r2SCAN run on monoclinic Tl4H2SeSBr2 (Pm) finished: orientationally averaged electronic relative permittivity εr,∞ = 5.831, polarization-averaged long-wavelength refractive index = 2.415
r2SCAN run on monoclinic ordered Cs1.5K0.5AuP (Pm) (remark: doubtful) finished: orientationally averaged electronic relative permittivity εr,∞ = 6.237, polarization-averaged long-wavelength refractive index = 2.497
PBEsol run on rhombohedral CaGeSe2 (R-3m) (remark: doubtful) finished: orientationally averaged electronic relative permittivity εr,∞ = 10.77, polarization-averaged long-wavelength refractive index = 3.282
PBEsol run on Ga2Al2S2TeSe3 (P1) finished: orientationally averaged electronic relative permittivity εr,∞ = 7.073, polarization-averaged long-wavelength refractive index = 2.660
PBEsol run on trigonal CsYSnCl6 (P312), -0.75% biaxial strain in the (0001) plane finished: orientationally averaged electronic relative permittivity εr,∞ = 2.932, polarization-averaged long-wavelength refractive index = 1.712, linear birefringence (e-ray index minus o-ray index) = -0.170
r2SCAN run on tetragonal Rb2HfIBr5 (I4mm), +0.75% shear strain between [110] and [001] finished: orientationally averaged electronic relative permittivity εr,∞ = 3.248, polarization-averaged long-wavelength refractive index = 1.802
HLE16 run on Rb2AsPSe6 (Imm2) (remark: doubtful) finished: orientationally averaged electronic relative permittivity εr,∞ = 3.821, polarization-averaged long-wavelength refractive index = 1.955
PBEsol run on tetragonal ordered Sc0.4In0.2Al0.4N (I4mm) (remark: doubtful) finished: orientationally averaged electronic relative permittivity εr,∞ = 8.751, polarization-averaged long-wavelength refractive index = 2.958
PBEsol run on trigonal PbHgS2 (P3m1) (remark: doubtful) finished: orientationally averaged electronic relative permittivity εr,∞ = 9.347, polarization-averaged long-wavelength refractive index = 3.057
PBEsol run on tetragonal ordered AlP0.25As0.5Sb0.25 (I-4) (remark: doubtful) finished: orientationally averaged electronic relative permittivity εr,∞ = 10.00, average lattice thermal conductivity at room temperature = 28.53 W/m·K, κL (⊥ c, 300 K) = 29.92 W/m·K, lattice thermal conductivity in the c direction at room temperature = 25.76 W/m·K, mean κ_lat of the monoisotopic crystal at room temperature = 28.92 W/m·K, polarization-averaged long-wavelength refractive index = 3.163
PBEsol run on rhombohedral NaAlSnPbO6 (R3) (remark: doubtful) finished: orientationally averaged electronic relative permittivity εr,∞ = 5.381, polarization-averaged long-wavelength refractive index = 2.320
r2SCAN+D4 run on orthorhombic ordered Cs0.25K0.25Rb0.5BrF (Amm2) finished: orientationally averaged electronic relative permittivity εr,∞ = 2.714, polarization-averaged long-wavelength refractive index = 1.647
r2SCAN+D3(BJ) run on SrLi2GeS2Se2 (C2), -2% biaxial strain in the (001) plane finished: orientationally averaged electronic relative permittivity εr,∞ = 4.977, polarization-averaged long-wavelength refractive index = 2.231
AM05 run on cubic BaSnO3 (Pm-3m) (remark: doubtful) finished: orientationally averaged electronic relative permittivity εr,∞ = 4.837, polarization-averaged long-wavelength refractive index = 2.199; vs expt.: electronic permittivity 4.3 (cubic perovskite, single crystal, 300 K, spectroscopic ellipsometry), refractive index 2.07
r2SCAN run on orthorhombic LiTlCl2 (Cmcm), +3% biaxial strain in the (010) plane, other dimensions held finished: orientationally averaged electronic relative permittivity εr,∞ = 3.269, polarization-averaged long-wavelength refractive index = 1.808
PBEsol run on rhombohedral Ga2Al2BP5 (R3m), +1.5% biaxial strain in the (10-10) plane, other dimensions held (remark: doubtful) finished: orientationally averaged electronic relative permittivity εr,∞ = 9.896, polarization-averaged long-wavelength refractive index = 3.146
PBEsol run on orthorhombic ordered Cd0.75Zn0.25Te (Pmm2) (remark: doubtful) finished: orientationally averaged electronic relative permittivity εr,∞ = 9.096, polarization-averaged long-wavelength refractive index = 3.016
PBEsol run on tetragonal AcAgOS (P4/nmm) (remark: doubtful) finished: orientationally averaged electronic relative permittivity εr,∞ = 6.918, polarization-averaged long-wavelength refractive index = 2.630
r2SCAN run on orthorhombic Cu2CdHfSe2Te2 (Fmm2), +0.5% biaxial strain in the (001) plane (remark: doubtful) finished: orientationally averaged electronic relative permittivity εr,∞ = 9.017, polarization-averaged long-wavelength refractive index = 3.003
PBEsol run on cubic CaMgGe (F-43m) (remark: doubtful) finished: orientationally averaged electronic relative permittivity εr,∞ = 13.41, average lattice thermal conductivity at room temperature = 5.105 W/m·K, mean κ_lat of the monoisotopic crystal at room temperature = 5.252 W/m·K, polarization-averaged long-wavelength refractive index = 3.663
r2SCAN run on tetragonal Ag3PO4 (I-42m) (remark: doubtful) finished: orientationally averaged electronic relative permittivity εr,∞ = 3.986, polarization-averaged long-wavelength refractive index = 1.996; vs expt.: Ag3PO4 (cubic H2_1, P-43n): refractive index 1.975 (at 589 nm)
r2SCAN run on triclinic ordered Al1.25Ga0.75O3 (P1) finished: orientationally averaged electronic relative permittivity εr,∞ = 3.566, polarization-averaged long-wavelength refractive index = 1.888
PBEsol run on monoclinic SrLaYF8 (C2) finished: orientationally averaged electronic relative permittivity εr,∞ = 2.612, polarization-averaged long-wavelength refractive index = 1.616
PBEsol run on monoclinic Li2YScS4 (P2/m) finished: orientationally averaged electronic relative permittivity εr,∞ = 6.677, polarization-averaged long-wavelength refractive index = 2.584
PBEsol run on rhombohedral ordered In0.4Al0.6N (R3m), at 20 GPa (remark: doubtful) finished: orientationally averaged electronic relative permittivity εr,∞ = 5.673, polarization-averaged long-wavelength refractive index = 2.382
SG4 run on monoclinic ordered Ba0.25Sr0.5Ca0.25Se0.5S0.5 (P2/m) finished: orientationally averaged electronic relative permittivity εr,∞ = 5.252, polarization-averaged long-wavelength refractive index = 2.292
PBEsol run on triclinic In2PbICl5 (P1) finished: orientationally averaged electronic relative permittivity εr,∞ = 4.480, polarization-averaged long-wavelength refractive index = 2.117
PBEsol run on brownmillerite Sr2In2O5, +2.4% biaxial strain in the (100) plane (remark: doubtful) finished: orientationally averaged electronic relative permittivity εr,∞ = 4.376, polarization-averaged long-wavelength refractive index = 2.092
PBEsol+D3(BJ)-ATM run on monoclinic ordered MgSe0.75Te0.25 (Cm), -0.5% uniaxial strain along [010] finished: orientationally averaged electronic relative permittivity εr,∞ = 5.027, polarization-averaged long-wavelength refractive index = 2.242
r2SCAN run on tetragonal MgBeGe2P4 (I-4) finished: orientationally averaged electronic relative permittivity εr,∞ = 9.219, polarization-averaged long-wavelength refractive index = 3.036
PBEsol run on orthorhombic BaSi2 (Pnma), -3% uniaxial strain along [010] (remark: doubtful) finished: orientationally averaged electronic relative permittivity εr,∞ = 14.25, polarization-averaged long-wavelength refractive index = 3.775
r2SCAN+D3(BJ)-ATM run on monoclinic BaSrMgB2S6 (Cm) finished: orientationally averaged electronic relative permittivity εr,∞ = 4.680, polarization-averaged long-wavelength refractive index = 2.163